When Ag₄WO₄ [I4/mmm, no. 139] is calculated with DFT (LDA), the calculated band gap is 0.93 eV. We ran PET-MAD-S 1.6+D3(BJ) (machine-learned potential) on rhombohedral aluminium carbide [R-3m, no. 166] (+4.5% biaxial strain in the (0001) plane) and found that its lowest optical phonon at the zone centre (negative if imaginary) is 174.3 cm⁻¹. We ran DFT-PBE on Ba₂TiSnO₆ [Pmm2, no. 25] (+1% biaxial strain in the (010) plane) and found that its mean electron mass is 0.37 m_e. We ran DFT-PBE on Ba₂TiNbO₆ [P4/mmm, no. 123] (on the lattice of Ba2HfNbO6) and found that its density of states within about 0.2 eV of the Fermi level is 0.237 states/eV per atom. When Sn2SiGeO8 [Imm2] is calculated with SCAN, the calculated smallest direct gap is 2.272 eV. We ran PBE+D3(BJ) on wurtzite GaSb [P63mc] and found that its lowest optical phonon at the zone centre (negative if imaginary) is 34.41 cm⁻¹. Measurements on unstrained FeB (Pnma) find a volume of 8.23 Å³/atom (300 K, diffraction). When beta-iron monoboride [Pnma, no. 62] (-1.2% biaxial strain in the (001) plane) is calculated with DFT-PBE, the volume is 7.8 Å³/atom. We ran DFT (LDA) on YGa2 [P6/mmm] and found that its density of states within about 0.2 eV of the Fermi level is 0.415 states/eV per atom and its mean Fermi velocity is 6.323 10⁵ m/s. When Cd6S2Se3Te [P3m1] is calculated with PET-MAD-S 1.6 (machine-learned potential), the volume is 28.6 Å³/atom. We ran DFT-PBE on InSn [C222, no. 21] (remark: doubtful: it includes the strain energy of another functional's geometry) and found that its energy of formation is 0.07 eV/atom. When LiAg2Al [P4/mmm] (+0.5% biaxial strain in the (001) plane) is calculated with BLYP (remark: without LO-TO splitting), the top optical phonon is 325 cm-1. We ran PET-OMAD-S (machine-learned potential) on Mo₂Re₂ZnAl [Cm, no. 8] (+3.6% biaxial strain in the (100) plane, other dimensions held) and found that its energy relative to the unstrained cell is 55.08 meV/atom and its mean in-plane stress, positive in tension is 15.65 GPa.